compound, symmetry, system, method, remark, result, expt.
TiSi2-type TiGe2, -, +0.5% equibiaxial strain in (010), DFT-LDA, -, computed band gap 0.00 eV, "unstrained TiGe2 (Fddd): band gap 0 eV (metallic, no gap)"
KGdRu2O6, P4/mmm, -, SevenNet-l3i5 (machine-learned potential), -, volume 12.4 Å³ per atom, -
RuPtP, F-43m, -, PET-OMAD-S (machine-learned potential), -, bulk modulus 245 GPa, -
FePt2Pd6, C2/m, +1.5% shear deformation between [001] and [010], DFT (PBEsol), -, density of states within about 0.2 eV of the Fermi level 1.096 states/eV per atom; spin polarisation near the Fermi level -8.17 %; largest spin moment on one atom 3.337 μB; energy relative to the unstrained cell 1.052 meV/atom; shear stress 1.566 GPa, -
Y4AlS3, I4/mmm, -, HSE06 hybrid DFT, -, elastic constant C33 192.6 GPa; elastic constant C44 36.67 GPa; Poisson's ratio (Hill average) 0.231; longitudinal speed of sound in a polycrystal 5.815 km/s; transverse speed of sound in a polycrystal 3.439 km/s; elastic Debye temperature 401.5 K, -
LaYAl2O6, R32, -, r2SCAN meta-GGA, -, density 5.960 g/cm³; mean distance to the nearest neighbour 1.988 Å; lattice constant a 5.317 Å; lattice constant c 12.90 Å; mean distance from the Y site to its 3 nearest neighbours 2.296 Å, -
Au5CoNi2, I4/mmm, -, MS2, doubtful: it includes the strain energy of another functional's geometry, energy of formation 0.11 eV per atom, -
WFePt6, P4/mmm, -, HSE06 hybrid DFT, -, volume 14.9 Å³ per atom, -
Mg3Co4Ga, P4/mmm, -, DFT (PBEsol), -, energy of formation 0.10 eV per atom, -
Pb2BiTaO6, C2/m, -3% equibiaxial strain in (100), rev-vdW-DF2, -, "hole mass (harmonic mean over directions) 0.524 m_e; energy relative to the unstrained cell 21.56 meV/atom; mean in-plane stress, positive in tension -7.783 GPa", -
TaNbI6Br2, C2, "+1.5% uniaxial deformation along [010], cell otherwise fixed", HSE06+D3, -, mean distance to the nearest neighbour 2.674 Å; shortest distance from I to its first shell of neighbours 2.676 Å; longest distance from I to its first shell of neighbours 2.937 Å, -
PdAuAg2In6, P2, with the lattice vectors of PdAuAg2Sn6, r2SCAN meta-GGA, -, mean distance to the nearest neighbour 2.778 Å; mean distance from the In site to its first shell of neighbours 3.053 Å, -
Fr2PdF6, Fm-3m, -, r2SCAN+SOC, -, mean electron mass 3.98 electron masses, -
LaFCl2, R3m, -, SCAN+rVV10, -, computed smallest direct gap 4.947 eV, -
TaCoAg, Cmcm, -1.6% uniaxial strain along [010], r2SCAN meta-GGA, -, volume 15.2 Å³ per atom, -
Si3GeSn2, P3m1, -, r2SCAN meta-GGA, -, volume 25.0 Å³ per atom, -
SrCa3Po4, Pm-3m, +1.5% biaxial strain in the (110) plane, DFT-LDA, -, onset of strong absorption (10 per μm) 2.328 eV; reflectance at 589 nm 31.61 %; refractive index at 589 nm 3.540; extinction coefficient at 589 nm 0.303; refractive index at 193 nm 1.013; extinction coefficient at 193 nm 2.025, -
WTiMo2S8, Imm2, "ε_[001] = +1.6%, uniaxial", r2SCAN+D3(BJ), -, longest distance from Mo to its first shell of neighbours 2.428 Å; mean transverse strain -0.294 %, -
LuPd3Au, P1, P1 order with 39% unlike pairs, DFT (PBEsol), -, density of states within about 0.4 eV of the Fermi level 0.535 states/eV per atom; energy relative to the Cm order 6.978 meV/atom, -
Tc3Si2Te6, P-31c, -, PET-OMat-S (machine-learned potential), -, elastic constant C44 32.69 GPa; Poisson's ratio (Hill average) 0.303; longitudinal speed of sound in a polycrystal 3.782 km/s; transverse speed of sound in a polycrystal 2.011 km/s; elastic Debye temperature 232.1 K, -
Ge6SnSe8, R-3, +3.6% shear deformation between [1-100] and [0001], r2SCAN+rVV10, -, computed band gap 0.53 eV, -
Hf2Co3Si, P63/mmc, -, HSE06 hybrid DFT, -, volume 13.3 Å³ per atom, -
Co2CuIn2, I4/mmm, -, DFT (PBEsol), doubtful, density of states within about 0.2 eV of the Fermi level 0.868 states/eV per atom, -
Al4CO4, Cmc21, +1% uniaxial strain along [100], DFT-LDA, -, volume 12.3 Å³ per atom, unstrained Al4CO4 (Cmc21): volume 12.46 Å³/atom (diffraction)
Rb2MgCdF6, Fm-3m, "+2% biaxial strain in the (001) plane, other dimensions held", r2SCANh, -, computed smallest direct gap 6.738 eV, -
LaZnAl2Si, I4mm, -, PET-OMAD-S (machine-learned potential), -, bulk modulus 81 GPa, -
KRbSn2O3, R-3m, -, DFT (PBEsol), -, energy of formation -1.47 eV per atom, -
Cs3WO8, I-42m, -, DFT (PBEsol), -, volume 18.6 Å³ per atom, -
NaNCO, R3m, "+2.4% biaxial strain in the (0001) plane, other dimensions held", DFT (PBEsol), without LO-TO splitting, top optical phonon 2253 cm⁻¹, -
InAl5P3Sb3, P3m1, -, mBEEF, -, volume 25.4 Å³ per atom, -
Hf2PtTe6, R-3, -, r2SCAN+D3(BJ), -, elastic constant C44 9.08 GPa; Poisson's ratio (Hill average) 0.271, -
Cd5Hg3Se6Te2, R3m, "ε_[1-100] = +1.5%, uniaxial", r2SCAN meta-GGA, "doubtful: the k-mesh, or the interpolation on it, may be too coarse", shortest distance from Te to its first shell of neighbours 2.788 Å, -